Computed values

According to r2SCAN+rVV10, Mn substituting for Fe (site 2 of 3) in Li4NbFe3O12 (P2) (1 in 6) (remark: not the ground state) has a calculated widest gap near the Fermi level of 0.338 eV and a calculated gap between filled and empty levels of 0.000 eV.
According to MS0, lanthanum iridium boride (LaIr4B4) (P4_2/n, No. 86) (remark: doubtful: it includes the strain energy of another functional's geometry) has a formation energy of -0.46 eV/atom.
According to HSE06 hybrid DFT, a nanosheet of CrOCl (Pmmn, No. 59) (1 ML) has an electron affinity of 4.35 eV.
At the r2SCAN meta-GGA level, a substitutional Mn impurity at the Fe site (MnFe) in calcite-type FeBO3 (substitution level 1/8) shows a net spin moment of the cell of 1 μB and a largest spin moment on one atom of 4.112 μB.
At the HSE06 hybrid DFT level, the (110) surface of barium iron bismuth oxide (Ba2FeBiO6) (Fm-3m, No. 225) (film thickness 5.8 Å) (remark: not the ground state) shows a net magnetic moment of 0.30 μB/atom.
According to r2SCAN meta-GGA, the (110) surface of Ca5Mg4Al (P4/mmm) (8.2 Å film) has a work function of 3.21 eV.
According to r2SCAN+rVV10, a neutral vacant Ca site (VCa) (site 2 of 2) in Ca2SnGeTe4 (P2/m, No. 10) (pure-element reservoirs, 32-atom supercell) has a formation energy of 4.33 eV.
According to r2SCAN+SOC, a substitutional Pt impurity at the Al site (PtAl) in Ta3AlC2 MAX phase (substitution level 1/8) has a density of states within about 0.4 eV of the Fermi level of 0.323 states/eV per atom.
At the DFT-LDA level, a nanosheet of hafnium telluride (Hf3Te2) (I4/mmm, No. 139) (2 layers thick) shows a density of states within about 0.2 eV of the Fermi level of 0.510 states/eV per atom.
According to HSE06 hybrid DFT, a (110)-oriented film of cesium rubidium scandium fluoride (Cs2RbScF6) (film thickness ~13 Å, plane indexed on the ordered lattice, Br replacing the outermost F atoms) has an ionization energy of 5.53 eV.
When MgZnO2 (alloy, P63mc) is measured, the band gap is 4.5 eV (film). At the HSE06 hybrid DFT level, a neutral vacant O site (VO) (next to 1 Mg and 3 Zn) in magnesium zinc oxide (MgZnO2) (P-42_1m, No. 113) (32-atom simulation cell) shows a calculated widest gap near the Fermi level of 2.639 eV and a calculated gap between filled and empty levels of 2.639 eV.
According to r2SCAN+rVV10, lanthanum iridium cobalt oxide (LaIrCoO6) (P312, No. 149) has a density of states within about 0.2 eV of the Fermi level of 0.152 states/eV per atom, a spin polarisation near the Fermi level of 0.27 % and a largest spin moment on one atom of 1.140 μB.